Calculated properties

When CuAu-I ordered GaInAs2 (P-4m2) (+1% biaxial strain in the (001) plane, other dimensions held) is calculated with r²SCAN0, the calculated bandgap energy is 1.5 eV. When Ga0.5In0.5As (alloy) is measured, the band gap is 0.8 eV (polycrystal, 100 K, direct, n = 5e16 to 2.5e18 cm-3, photoconductivity). We ran PBE0@PBE on monoclinic Ge3Si3N8 (Pm) and found that its calculated bandgap energy is 5.6 eV. We ran r²SCAN+D3(BJ) on W4SeS7 (Cm) (-3% biaxial strain in the (100) plane) and found that its calculated bandgap energy is 1.2 eV. We ran PBE on B2 AlNi (+1.5% (001) biaxial strain) and found that its calculated bandgap energy is 0.0 eV. As measured, unstrained AlNi (CsCl structure, Pm-3m) has a band gap of 0 eV (metallic, no gap). When tetragonal TiPbO3 (-3% axial strain in the [100] direction) is calculated with GW (G0W0@PBEsol), the calculated bandgap energy is 3.9 eV. We ran r²SCAN+rVV10 on monoclinic MnPTe3 (C2/m) and found that its calculated bandgap energy is 0.0 eV. We ran HSE06 on SiC (P3m1) and found that its calculated bandgap energy is 2.7 eV. Experiment gives SiC (phase not stated) a band gap of 2.86 eV (single crystal, 300 K, optical absorption). When monoclinic HfCl4 (P2/c) is calculated with HSE06@PBE, the calculated bandgap energy is 5.4 eV. We ran PBE+U on trigonal GaCuOTe (P3m1) (under 3 GPa) and found that its calculated bandgap energy is 0.0 eV. We ran LDA on a 2D sheet of Bi2Te3 and found that its calculated bandgap energy is 0.9 eV. When cubic perovskite SnPbO3 is calculated with optB88-vdW, the calculated bandgap energy is 0.5 eV. Experiment gives SnPbO3 (Fd-3m) a band gap of 2.8 eV (powder, UV-vis diffuse reflectance). We ran PBE0@PBE on alpha-Sr3P2O8 and found that its calculated bandgap energy is 8.2 eV. When a 2D sheet of TaCrSe4 is calculated with RPBE, the calculated bandgap energy is 0.0 eV. We ran SCAN on trigonal AlGaAsSb (P3m1) (-1% (0001) biaxial strain) and found that its calculated bandgap energy is 0.6 eV. When cubic ZrPbO3 (Pm-3m) is calculated with r²SCAN, the calculated bandgap energy is 2.9 eV. We ran PBE on FeF2 (P42/mnm) (remark: doubtful: the result may owe much to the strain of another method's geometry) and found that its calculated bandgap energy is 0.0 eV.